DFT results

r2SCAN run on chalcopyrite CuGaS2 [I-42d], +0.75% biaxial strain in the (001) plane finished: volume = 19 A^3/atom [experiment: unstrained CuGaS2 (I-42d): volume 18.72 Å³/atom (diffraction)]
PBEsol run on Ti2PdAl3 [#166] finished: volume = 15 A^3/atom
MACE-MPA-0 (machine-learned potential) run on LaOs2Al2B [P4/mmm] finished: volume = 17 A^3/atom
PET-OMAD-S (machine-learned potential) run on MgZnSeTe [#24], under an applied pressure of 8 GPa finished: volume = 24 A^3/atom
rVV10 run on HfZrSnS6 [#8] finished: volume = 23 A^3/atom
PBEsol run on SrCoO6I [#149] finished: volume = 13 A^3/atom
MACE-MPA-0 (machine-learned potential) run on MgHg3O4 [#47] (remark: doubtful: it relaxed to a cell whose proportions differ from the given one's by over 8%) finished: volume = 15 A^3/atom
r2SCAN-L run on ScNbMoGa [#99], +0.5% (110) biaxial strain finished: volume = 18 A^3/atom
PET-MAD-S 1.6 (machine-learned potential) run on Cd2Zn4Se4STe [#1] finished: volume = 25 A^3/atom
LDA run on Mg2Pb3S5 [#166], uniaxial strain ∥ [1-100]: -2% finished: volume = 21 A^3/atom
WC run on LaZn2Al2 [#123] finished: volume = 19 A^3/atom [experiment: LaZn2Al2 (I4/mmm): volume 20.29 Å³/atom (diffraction)]
MACE-MPA-0 (machine-learned potential) run on Cd4S3Se [#139], uniaxial strain ∥ [100]: +2% finished: volume = 22 A^3/atom
PET-OMat-S (machine-learned potential) run on Pd3PtAg2S6 [#164], under an applied pressure of 16 GPa finished: volume = 16 A^3/atom
HSE06 run on BaCaCu2AsP [C2/m] finished: volume = 22 A^3/atom
PBEsol run on FrYSe2 [#166], uniaxial strain ∥ [11-20]: +1.6% finished: volume = 32 A^3/atom
PBEsol+D3(BJ) run on Cs2NaAlCl6 [#225] finished: volume = 25 A^3/atom